C18H12Cl3OP (P-1) / r²SCAN+rVV10 shifted to the HSE06 gap / principal refractive index at 589 nm (45° from b): 1.81 / 589 nm refractive index for polarization 37° off the c-axis: 1.88 / 589 nm refractive index along an indicatrix axis inclined at 8° to a: 1.93
CsPuSnI6 (cesium plutonium tin iodide) (P312) / r²SCAN+rVV10 shifted to the HSE06 gap / refractive index perpendicular to the c axis at 589 nm: 2.09 / refractive index along the c axis at 589 nm: 2.02
SrBi2O3(TeO3) (R3) / r²SCAN shifted to the HSE06 gap / refractive index perpendicular to the c axis at 589 nm: 2.31 / refractive index along the c axis at 589 nm: 2.16
Ba4B2ON4 (Cmce) / r²SCAN shifted to the HSE06 gap / refractive index along the a axis at 589 nm: 2.06 / refractive index n along [010] at λ = 589 nm: 2.12 / refractive index along the c axis at 589 nm: 2.12
Cu2GeTeS2 (Imm2) / r²SCAN shifted to the HSE06 gap / refractive index along the a axis at 589 nm: 3.55 / refractive index n along [010] at λ = 589 nm: 4.28 / refractive index along the c axis at 589 nm: 3.82
gamma-Ca3(PO4)2 / r²SCAN shifted to the HSE06 gap / refractive index perpendicular to the c axis at 589 nm: 1.72 / refractive index along the c axis at 589 nm: 1.74; vs measured: refractive index = 1.701 (at 589 nm, in the basal plane, immersion method), refractive index = 1.706 (at 589 nm, along c, immersion method)
CsNiO2 (cesium nickel oxide) (C2/c) / r²SCAN+U shifted to the HSE06 gap / refractive index n along [010] at λ = 589 nm: 1.64 / 589 nm refractive index along an indicatrix axis inclined at 34° to a: 1.95 / 589 nm refractive index for polarization 19° off the c-axis: 2.27
UO2(IO3)2 (P21/c) / r²SCAN shifted to the HSE06 gap+SOC / 589 nm refractive index for polarization 58° off the c-axis: 1.90 / 589 nm refractive index along an indicatrix axis inclined at 30° to a: 2.07 / refractive index n along [010] at λ = 589 nm: 2.10
C14H10ClN3O4 (P-1) / r²SCAN+rVV10 shifted to the HSE06 gap / principal refractive index at 589 nm (34° from b): 1.56 / 589 nm refractive index along an indicatrix axis inclined at 50° to a: 2.00 / 589 nm refractive index for polarization 43° off the c-axis: 2.34
K2PuBr2Cl4 (C2/m) / r²SCAN+rVV10 shifted to the HSE06 gap / refractive index n along [010] at λ = 589 nm: 1.79 / 589 nm refractive index for polarization 16° off the c-axis: 1.81 / 589 nm refractive index along an indicatrix axis inclined at 21° to a: 1.90
double perovskite Ca2AlTaO6 / r²SCAN shifted to the HSE06 gap / 589 nm refractive index for polarization 11° off the c-axis: 2.00 / refractive index n along [010] at λ = 589 nm: 2.00 / 589 nm refractive index along an indicatrix axis inclined at 24° to a: 2.01
Na2Ag2TiS4 (sodium silver titanium sulfide) (I-42m) / r²SCAN+rVV10 shifted to the HSE06 gap / refractive index perpendicular to the c axis at 589 nm: 2.37 / refractive index along the c axis at 589 nm: 2.22
TlSrLaBr6 (thallium strontium lanthanum bromide) (P-31c) / r²SCAN+rVV10 shifted to the HSE06 gap / refractive index perpendicular to the c axis at 589 nm: 1.86 / refractive index along the c axis at 589 nm: 1.83
LiSrRuF6 (lithium strontium ruthenium fluoride) (P312) / r²SCAN shifted to the HSE06 gap / refractive index perpendicular to the c axis at 589 nm: 1.53 / refractive index along the c axis at 589 nm: 1.52
Cs4CrS4 (cesium chromium sulfide) (P42/nmc) / r²SCAN+rVV10 shifted to the HSE06 gap / refractive index perpendicular to the c axis at 589 nm: 2.14 / refractive index along the c axis at 589 nm: 2.09
Li5BrO6 (C2/m) / r²SCAN shifted to the HSE06 gap / 589 nm refractive index along an indicatrix axis inclined at 5° to a: 1.87 / refractive index n along [010] at λ = 589 nm: 1.88 / refractive index at 589 nm for light polarized nearly perpendicular to the ab plane: 1.89
C6Br2F4 (P21/c) / r²SCAN+rVV10 shifted to the HSE06 gap / 589 nm refractive index for polarization 43° off the c-axis: 1.65 / refractive index n along [010] at λ = 589 nm: 1.83 / 589 nm refractive index along an indicatrix axis inclined at 38° to a: 1.90
NaGaF4 (sodium gallium fluoride) (Pbcn) / r²SCAN shifted to the HSE06 gap / refractive index along the a axis at 589 nm: 1.40 / refractive index n along [010] at λ = 589 nm: 1.40 / refractive index along the c axis at 589 nm: 1.41
K3AlSb2 (Ibam) / r²SCAN+rVV10 shifted to the HSE06 gap / refractive index along the a axis at 589 nm: 3.33 / refractive index n along [010] at λ = 589 nm: 3.07 / refractive index along the c axis at 589 nm: 3.27
Tutton salt K2Cu(SeO4)2·6H2O / r²SCAN shifted to the HSE06 gap / 589 nm refractive index along an indicatrix axis inclined at 25° to a: 1.51 / refractive index n along [010] at λ = 589 nm: 1.51 / 589 nm refractive index for polarization 12° off the c-axis: 1.52
Rb3YBi2S6 (rubidium yttrium bismuth sulfide) (C2/m) / r²SCAN shifted to the HSE06 gap+SOC / index of refraction at 589 nm for light polarized perpendicular to the ab-plane: 2.67 / refractive index along the a axis at 589 nm: 3.09 / refractive index n along [010] at λ = 589 nm: 3.09
LiBaZr2F11 (I4/m) / r²SCAN shifted to the HSE06 gap / refractive index perpendicular to the c axis at 589 nm: 1.57 / refractive index along the c axis at 589 nm: 1.59
C7H7N5S (C2/c) / r²SCAN+rVV10 shifted to the HSE06 gap / 589 nm refractive index along an indicatrix axis inclined at 30° to a: 1.60 / refractive index n along [010] at λ = 589 nm: 2.03 / 589 nm refractive index for polarization 24° off the c-axis: 2.25
Ag3UBr2F6 (C2/m) / r²SCAN+U shifted to the HSE06 gap / 589 nm refractive index for polarization 41° off the c-axis: 1.77 / refractive index n along [010] at λ = 589 nm: 1.86 / 589 nm refractive index along an indicatrix axis inclined at 43° to a: 1.89